Computed values

Calculations on PdCu<sub>3</sub>Al<sub>2</sub> (#12) with r²SCAN yield a ρλ along the worst axis of 12.5 ×10⁻¹⁶ Ω m².

With r²SCAN, we obtain for La<sub>2</sub>Sc<sub>2</sub>Ge<sub>2</sub>O (#139) an imaginary part of the dielectric constant due to interband transitions at 3 eV of 11 and an imaginary part of the dielectric constant due to interband transitions at 5 eV of 7.7.

With r²SCAN+rVV10, we obtain for La<sub>4</sub>IrPS<sub>2</sub> (#10) a mean Bader charge on lanthanum atoms of 1.63 e, a mean Bader charge on iridium atoms of -1.85 e, a mean Bader charge on phosphorus atoms of -1.78 e and a mean Bader charge on sulfur atoms of -1.44 e.

With r²SCAN, we obtain for Sr<sub>2</sub>GeSi<sub>2</sub> (#12) a ratio of absorption cross-section to particle volume for a small sphere suspended in water at wavelengths of 400 to 700 nm of 15 μm²/μm³ and a ratio of absorption cross-section to particle volume for a small sphere suspended in water at wavelengths of 700 to 1350 nm of 6.3 μm²/μm³.

With r²SCAN+rVV10, we obtain for Bi2Sn2Se5 (P-3m1) an energy above the hull (EAH) of 18 meV per atom, an E<sub>coh</sub> per atom of 3.28 eV atom⁻¹, a ρ<sub>calc</sub> of 6.90 g/cm3 and a DFT+SOC formation energy of -0.381 eV atom⁻¹. In experiments on Bi2Sn2Se5 (orthorhombic), the density is 6.7046 g/cm³ (calculated from X-ray cell).

Calculations on CuPtTe4 (P2/m) with r²SCAN+rVV10 yield a density of states at the Fermi level of 0.49 per eV per atom.

Calculations on In3CrO6 (R-3) with r²SCAN+U shifted to the HSE06 gap yield a photon energy at which the direct absorption coefficient reaches 1 μm⁻¹ of 4.04 eV, a calculated excess of the optical onset over the energy gap of 1.04 eV, a photon energy at which the direct absorption coefficient reaches 10 μm⁻¹ of 4.66 eV, a direct contribution to the absorption coefficient at 589 nm of 0.00 per μm and an ideal PCE at 0.5 μm absorber thickness (direct transitions only) of 0.6 %.

With r²SCAN, we obtain for Rh2P (Fm-3m) an imaginary part of the dielectric constant due to interband transitions at 0.5 eV of 18, an imaginary part of the dielectric constant due to interband transitions at 0.75 eV of 11, an imaginary part of the dielectric constant due to interband transitions at 1 eV of 12, an imaginary part of the dielectric constant due to interband transitions at 1.25 eV of 14, an imaginary part of the dielectric constant due to interband transitions at 1.5 eV of 14 and an imaginary part of the dielectric constant due to interband transitions at 2 eV of 15.

Calculations on CaLaRh<sub>4</sub>Ge<sub>4</sub> (#123) with r²SCAN yield an elastic stiffness C11 of 208 GPa, an elastic stiffness C12 of 89.0 GPa, an elastic stiffness C13 of 82.4 GPa, an elastic stiffness C33 of 162 GPa, an elastic stiffness C44 of 66.3 GPa and an elastic stiffness C66 of 93.1 GPa.

Calculations on La<sub>2</sub>PdGa<sub>7</sub> (#115) with r²SCAN yield a R(450 nm) of 59 %, a R(550 nm) of 63 %, a R(633 nm) of 65 % and a R(650 nm) of 65 %.

With r²SCAN, we obtain for Zr2Co3Ni4 (Fmmm) a μ_0M_s of 0.44 T and a spin polarisation P(E<sub>F</sub>) of -24 %.

Calculations on Sc6Ni5 (Immm) with r²SCAN yield a scandium 3d occupation number per atom of 1.9, an occupied Sc 3d band centre relative to E<sub>F</sub> of -2.05 eV, a nickel 3d occupation number per atom of 8.9 and an occupied Ni 3d band centre relative to E<sub>F</sub> of -2.24 eV.

Calculations on TlCeP<sub>2</sub>S<sub>7</sub> (#14) with r²SCAN+rVV10 shifted to the HSE06 gap yield a refractive index in the long-wavelength limit of 2.20, a high-frequency dielectric constant of 4.82, a refractive index at a wavelength of 589 nm of 2.25, a double refraction at long wavelengths of 0.044, a double refraction for 589 nm light of 0.050 and an Abbe number of 29.

With HSE06, we obtain for Ca2YbSbO6 (Pc) a calculated energy gap of 4.59 eV.

Calculations on Heusler GdAu<sub>2</sub>In with r²SCAN yield a real part of the relative permittivity at 633 nm of -10 and an imaginary part of the dielectric constant at a wavelength of 633 nm of 12.

Calculations on Er<sub>12</sub>Re<sub>5</sub>C<sub>15</sub> (#189) with r²SCAN yield a mean Bader charge on erbium atoms of 1.75 e, a mean Bader charge on rhenium atoms of 0.25 e and a mean Bader charge on carbon atoms of -1.48 e.

Calculations on Zr<sub>3</sub>InN (#47) with r²SCAN yield a nitrogen 2p occupation number per atom of 4.0 and an occupied N 2p band centre relative to E<sub>F</sub> of -5.37 eV.

Calculations on BaV<sub>2</sub>TeO<sub>8</sub> (#12) with r²SCAN yield a calculated minimum direct band gap of 2.14 eV and a calculated band gap in the presence of spin-orbit coupling of 1.75 eV.

Calculations on Ce<sub>3</sub>Au<sub>3</sub>Sb<sub>4</sub> (#220) with HSE06 yield a calculated minimum direct band gap of 1.01 eV. Experiment gives it a band gap of 0.07 eV (polycrystal, optical reflectivity).

Calculations on AgRuF5 (C2/c) with r²SCAN yield an energy above the hull (EAH) of 0.0 meV per atom, an E<sub>coh</sub> per atom of 3.72 eV atom⁻¹ and a ρ<sub>calc</sub> of 4.49 g/cm3.

Calculations on RbTl2USe4 (#10) with r²SCAN+rVV10 yield a max. atomic-sphere spin moment m<sub>s</sub> of 1.44 Bohr magnetons.

With r²SCAN, we obtain for Th<sub>2</sub>Al (#140) an average Bader volume per Th atom of 30.8 Å3 and an average Bader volume per Al atom of 23.2 Å3.

Calculations on MnNiCu<sub>2</sub> (#123) with r²SCAN yield an average volume per atom of 11.9 Å^3/atom.

With r²SCAN, we obtain for V3CoNi2 (P4/mmm) a R(450 nm) of 59 %, a R(550 nm) of 59 %, a R(633 nm) of 60 % and a R(650 nm) of 60 %.

Calculations on SrBi<sub>2</sub> (#11) with r²SCAN+rVV10 yield a mean Bader charge on strontium atoms of 1.36 e and a mean Bader charge on bismuth atoms of -0.68 e.

With r²SCAN, we obtain for NdZnIn (#194) a R(450 nm) of 41 %, a R(550 nm) of 44 %, a R(633 nm) of 43 % and a R(650 nm) of 44 %.

Calculations on LaPtCuIn<sub>5</sub> (#44) with r²SCAN yield an imaginary part of the dielectric constant due to interband transitions at 3 eV of 15 and an imaginary part of the dielectric constant due to interband transitions at 5 eV of 6.2.

Calculations on CaNi<sub>4</sub>Ag (#216) with r²SCAN yield a Ca 3d contribution to N(E<sub>F</sub>) in states per eV per Ca atom of 0.27, a Ni 3d contribution to N(E<sub>F</sub>) in states per eV per Ni atom of 0.85 and an Ag 4d contribution to N(E<sub>F</sub>) in states per eV per Ag atom of 0.038.

Calculations on Ba2Au4Ge3Si (P-4m2) with r²SCAN (remark: metallic, and in good metals electrons carry most of the heat) yield a Pugh's ductility index (B/G) of 2.24, a longitudinal elastic wave velocity (v<sub>l</sub>) of 3.53 km/s, a shear wave velocity of 1.87 km/s, an average speed of sound of 2.09 km/s, a Debye characteristic temperature of 220 K and a minimum lattice contribution to the thermal conductivity of 0.51 W/m-K.

Calculations on Rb2KVF6 (P-1) with r²SCAN+U yield a first-neighbor distance r(V–F) of 1.94 Å, a first-neighbor distance r(K–F) of 2.53 Å and a first-neighbor distance r(Rb–F) of 2.87 Å.

Calculations on RhAs<sub>3</sub> (#204) with r²SCAN yield a CIELAB lightness of 76, an a* coordinate in CIELAB color space of 0.00, a CIE 1976 b* coordinate of -3 and a chroma C* of 3.

Calculations on Pu<sub>2</sub>Ti<sub>2</sub>O<sub>5</sub>S<sub>2</sub> (#139) with r²SCAN yield a plutonium site moment of 4.37 Bohr magnetons, a titanium site moment of 0.10 Bohr magnetons and a sulfur site moment of -0.05 Bohr magnetons.